First-principles data

DFT-PBEsol gives a neutral native Lu interstitial (Lu_{i}) in YLuS3 [No. 63] (relative to the pure elements, supercell of 30 atoms) an E_form of 1.61 eV.
hybrid DFT (HSE06) predicts that As on the N site (AsN) (site 8 of 8) in ScIn3Ga4N8 [No. 6] (1 out of 16) has a theoretical largest energy gap near the Fermi level of 1.399 eV and a theoretical occupied-unoccupied gap of 1.399 eV.
DFT (r2SCAN) gives a (110) film of Ag3Cu (about 8 Å thick ({100} on the underlying cubic axes)) a work function φ of 4.21 eV.
rVV10 predicts that a sheet of InSbS [C2/m] (1 layer) has an ionization potential of 5.47 eV.
DFT-PBEsol predicts that L12 Au3Cu has a V/N of 15.7 Å³ per atom. Measurements on Au3Cu (Pm-3m) find a volume of 15.58 Å³/atom (diffraction).
hybrid DFT (HSE06) gives a (001) film of CeSbTe (about 9 Å thick, with Se for the outermost Te) a largest atomic spin magnetic moment of 0.998 μB.
DFT-PBEsol predicts that Mn3FeCo4 [Pmm2] has a V/N of 10.0 Å³ per atom.
mTASK predicts that the (110) surface of MgTi2Nb [P4/mmm] (4.7 Å film) (remark: doubtful: the run may have ended in a false, metastable or unconverged electronic or spin state) has a work function φ of 3.29 eV.
DFT (LDA) gives P on the Cu site (PCu) in chalcopyrite CuAlS2 (1 out of 8) (remark: doubtful: it includes the strain energy of another functional's geometry) a substitution energy of 3.23 eV.
DFT (LDA) predicts that a neutral Te vacancy (site 1 of 2) in In2Ga2Se3Te [P3m1] (48-atom cell, from the pure elements) (remark: doubtful: it includes the strain energy of another functional's geometry) has an E_form of 2.47 eV.
DD-PBE0 predicts that LiAgAl2Se4 [No. 82] has a theoretical largest energy gap near the Fermi level of 3.366 eV and a theoretical occupied-unoccupied gap of 3.366 eV.
PET-OMAD-S (machine-learned potential) gives the (110) surface of TlCuHfS3 [Cmcm] (7.1 Å film) a surface formation energy of 0.51 J m-2.
DFT (r2SCAN) predicts that Sb substituting for Si in a sheet of SiTe2 (1 in 8) has an a of 6.758 Å, a lattice parameter b of 9.452 Å, a distance between the outermost atomic planes of 4.049 Å, an average distance from the impurity site to the 4 nearest atoms of 2.892 Å and a ΔA_atom/A_atom of 5.300 %.
AM05 gives O on the F site (O_{F}) (site 2 of 2) in LiVF6 [No. 12] (x_O = 16.7%) a total magnetic moment per cell of 1 μB and a largest atomic spin magnetic moment of 0.740 μB.
MACE-MPA-0 (machine-learned potential) gives Ir on the Co site (IrCo) in NbCoAl5 [No. 123] (1 out of 4) a substitution energy of -0.66 eV.
DFT (r2SCAN) predicts that K2MgZrSe4 [No. 10] has a hole effective mass m_h* harmonically averaged over directions of 0.507 mₑ, a G_H of 25.61 GPa, a Young's modulus (Voigt–Reuss–Hill average) of 64.01 GPa, a Poisson's ratio from the Hill-averaged bulk and shear moduli of 0.250, a longitudinal acoustic velocity (polycrystalline average) of 4.366 km s⁻¹ and a polycrystalline transverse sound velocity of 2.522 km s⁻¹.